Computed values

Q: What does PBEsol give for Cd$_{2}$MgZnS$_{2}$Se$_{2}$ (Pm)?
A: The calculated energy band gap is 1.2 eV.

Task: estimate the LDA+SOC result for Sn$_{3}$S$_{2}$Se$_{2}$Te$_{2}$ (P3m1).
Answer: calculated energy band gap 0.0 eV

Task: estimate the N12 result for In$_{3}$Ga$_{2}$B$_{2}$N$_{7}$ (R3m) (remark: doubtful: the gap is so narrow that the bands may be crossed or inverted).
Answer: calculated energy band gap 0.1 eV

Q: What does DD-r2SCANH give for Cr2AlGaS6 (Cm)?
A: The highest spin magnetic moment among all atomic sites is 2.952 Bohr magnetons.

Q: What does TPSSh give for TiSi$_{2}$C$_{3}$ (Pmm2) (with the lattice vectors of ZrSi$_{2}$C$_{3}$)?
A: The calculated energy band gap is 1.9 eV.

When unstrained ZnS (sphalerite, F-43m) is measured, the refractive index is 2.37 (at 589 nm).
Task: estimate the HSE06+BSE result for hexagonal zinc monosulfide (strained +4.5% in shear between [0001] and [11-20]).
Answer: refractive index n at 589 nm with electron-hole interaction 2.589

Q: What does PBEsol give for Ta$_{3}$Pt$_{4}$Cu (Pmmm) (with the lattice vectors of Ta$_{3}$Ru$_{4}$Cu)?
A: The frequency of the lowest Γ-point optical mode (negative values denote imaginary frequencies) is -111.6 cm^-1.

Task: estimate the EAM (force field) result for Ti$_{2}$PtPd (Cmmm).
Answer: incompressibility 147 GPa

Q: What does WC give for WVN (P3m1)?
A: The N(E) within ~0.2 eV of E$_{F}$ is 0.730 states/eV per atom and the Fermi velocity averaged over the Fermi surface is 4.927 10⁵ m/s.

Task: estimate the r2SCAN+D3(BJ) result for Hf$_{2}$ZrSe$_{2}$Te$_{4}$ (P3m1) (uniaxial strain ∥ [11-20]: -1.6%).
Answer: N(E) within ~0.2 eV of E$_{F}$ 0.164 states/eV per atom, E(ε) − E(0) 2.113 meV/atom and uniaxial tensile stress (negative in compression) -1.336 GPa

Task: estimate the r2SCAN result for BaAuO$_{2}$ (C2/m).
Answer: Au–neighbour distance averaged over the 2 closest atoms 2.020 Å

Q: What does HSEsol give for Ti$_{4}$Fe (I4/m)?
A: The average volume per atom is 15 Å³ per atom.

When BN (hexagonal (layered), P63/mmc) is measured, the smallest direct gap is 6.42 eV (film, 300 K, photocurrent excitation spectroscopy).
Task: estimate the HSE06 result for h-boron nitride (strained +2.4% in shear between [11-20] and [0001]) (remark: doubtful: the step to a band edge, which was taken from another method's bands, may not hold here).
Answer: calculated lowest direct bandgap 5.927 eV

Task: estimate the HSE06 result for RbLiCdS2 (P3m1).
Answer: calculated energy band gap 2.5 eV

Task: estimate the PET-OMAD-S+D3(BJ) (machine-learned potential) result for Na$_{2}$AgBi (Cmcm) (remark: without LO-TO splitting).
Answer: highest-frequency Γ mode without LO–TO splitting 209 cm^-1

Q: What does r2SCAN give for Ca2BiNbO6 (R-3)?
A: The mean high-frequency relative permittivity is 5.390, the n$_{∞}$ (orientational average) is 2.322 and the birefringence n$_{∥}$ − n$_{⊥}$ relative to the optic axis is -0.017.

Q: What does PBEsol give for Cd4SeTe3 (Amm2)?
A: The average volume per atom is 33 Å³ per atom.

Task: estimate the PBEsol result for HfMo2C2N (P3m1).
Answer: frequency of the lowest Γ-point optical mode (negative values denote imaginary frequencies) 81.52 cm^-1

Task: estimate the rVV10 result for ZrGe$_{3}$S$_{2}$Se$_{6}$ (Pm).
Answer: frequency of the lowest Γ-point optical mode (negative values denote imaginary frequencies) 19.21 cm^-1

Q: What does BEEF-vdW give for Pd5Ni (P4/mmm)?
A: The v$_{t}$ (polycrystal) is 2.234 km/s and the θ$_{D}$^el is 302.2 K.

Q: What does r2SCAN give for BaPbHf$_{2}$O$_{6}$ (Imm2)?
A: The CBM effective mass is 0.42 m_0.

Q: What does v2-sregTM give for SnGe$_{8}$C$_{3}$ (Pmm2)?
A: The calculated energy band gap is 0.0 eV.

Task: estimate the PET-OMAD-S (machine-learned potential) result for CuInCl$_{4}$ (I-4).
Answer: formation energy from the elements -0.9 eV per atom

Task: estimate the PET-MAD-S 1.6 (machine-learned potential) result for Mo2Al (I4/mcm).
Answer: C$_{44}$ 122.2 GPa, ν$_{VRH}$ 0.256, polycrystalline longitudinal sound velocity 6.526 km/s, v$_{t}$ (polycrystal) 3.735 km/s and θ$_{D}$^el 498.1 K